DFT results

TiPdGe (space group P-62m), -0.5% (0001) biaxial strain | SevenNet-0 (machine-learned potential) | E_strain: 0.249 meV/atom | half-trace of the in-plane stress tensor (compression negative): -0.503 GPa
tetragonal SrSnO3 (space group I4/mcm), +3% biaxial strain in the (100) plane, other dimensions held | PBEsol | E_strain: 24.15 meV/atom | half-trace of the in-plane stress tensor (compression negative): 9.328 GPa
wurtzite GaP (space group P63mc) | GFN1-xTB (tight binding) | cell volume per atom: 22.5 Å³ per atom; vs measured: GaP (F-43m): volume = 20.24 Å³/atom (diffraction)
ordered CdS0.75Se0.25 (space group P3m1) | r2SCAN | calculated bandgap energy: 1.26 eV
ZnAuGaO4 (space group R3m) | PBE+D3 (remark: doubtful: it includes the strain energy of another functional's geometry) | enthalpy of formation: -0.99 eV per atom
NaLiFe2F6 (space group Amm2), spins ferromagnetic | PBEsol | largest local spin magnetic moment μ_spin: 3.643 Bohr magnetons
PbSrSb4O12 (space group P-31m) | SevenNet-l3i5 (machine-learned potential) | frequency of the lowest Γ-point optical mode (negative values denote imaginary frequencies): 58.14 cm⁻¹
B3NP2 (space group P3m1), under uniaxial strain of -0.75% in the [11-20] direction | PBE | average electron effective mass: 0.42 mₑ